First-principles data

MgInAlO4 [R3m], on the lattice of CdInAlO4 by DFT (LDA) => computed band gap 2.03 eV
stishovite (SiO2), -1.2% uniaxial strain along [110] by non-SCC DFTB (tight binding) => volume 7.4 Å³/atom; vs experiment: unstrained SiO2 (P42/mnm): volume 7.75 Å³/atom (diffraction)
CoGa3 [P4/mmm] by rSCAN => computed band gap 0.00 eV; vs experiment: CoGa3 (tetragonal, P42/mnm): band gap 0 eV (a metal, no gap)
cubic ZnSe, +1% biaxial strain in the (001) plane by PBE0@PBE => computed smallest direct gap 3.031 eV; vs experiment: unstrained ZnSe (F-43m): band gap 2.71 eV (direct)
SrAg2Ge2 [I4/mmm], on the lattice of SrAg2Si2 by rev-vdW-DF2 => density of states within about 0.2 eV of the Fermi level 0.291 states/eV per atom
TaW3 [Pm-3m] by DFT-PBEsol => density of states within about 0.2 eV of the Fermi level 1.338 states/eV per atom, mean Fermi velocity 3.743 10⁵ m/s
antifluorite Li2Te, -1.2% uniaxial strain along [111] by vdW-DF (remark: doubtful) => mean electron effective mass 0.27 m_e
BN [F-43m] by RPBE => volume 6.0 Å³/atom; vs experiment: volume 5.91 Å³/atom (diffraction)